Computed values

Crystal; Space group; Case; Theory; Average volume per atom [Å^3/atom]; experimental value
RaIn2H6 (radium indium hydride); #160; -; r2SCAN; 20.8; -
GaBN2; #115; -; r2SCAN50; 8.2; -
copper aluminum diselenide; #160; -; LDA; 21.4; CuAlSe2 (I-42d): volume 21.54 Å³/atom (diffraction)
MoAlC (molybdenum aluminum carbide); #129; -; TM; 12.5; -
HfV2S2Se3Te; #8; -; optPBE-vdW; 22.8; -
Cs2Li4Br5Cl; I-42m; -; LDA; 26.6; -
Sb2GeS; #122; -; PET-MAD-S 1.6 (machine-learned potential); 30.1; -
intermetallic MgHfPd2; #123; -; rVV10; 17.9; -
SrBiBS4; #12; -1.2% isotropic strain within the (100) plane; PBEsol; 21.9; -
Hf3ZrC; Pm-3m; -; vdW-DF-C09; 18.6; -
bismuth oxysulfide; #58; -; r2SCAN; 18.1; -
Hf4Au4InGa3; P-43m; at 3 GPa; r2SCAN; 20.2; -